compound, space group, system, theory, calculated VBM–CBM gap [eV], expt.
Hg5S3Se2, C2, "(100) surface, 4.7 Å film", HSE06, 3.07, -
Ca2LaIr, "Pnma, #62", "(100) surface plane, film 11.3 angstroms in thickness", HSE12s, 0.00, -
Pt5Ni4, -, "(001)-oriented film, ~8 Å thick ({210} of the parent cubic lattice)", PBEsol+DMFT, 0.00, -
V5Cu, "Cmmm, #65", "(010) surface plane, film 12.0 angstroms in thickness", HSE06, 0.00, -
Pt3Cu, "P4/mmm, #123", "(110) surface plane, film 5.8 angstroms in thickness", HSE06, 0.00, -
La3Pt2In3, "P-62m, #189", "(10-10) surface plane, film 20.2 angstroms in thickness", HSE06, 0.00, -
ordered In0.5Ga0.5P, "Cm, #8", "(010) surface plane, film 6.0 angstroms in thickness", HSE06, 1.17, "bulk In0.5Ga0.5P (alloy, F-43m): band gap 1.9 eV (295 K)"
TaNbPt4Al10, "Cmmm, #65", -, PBEsol, 0.00, -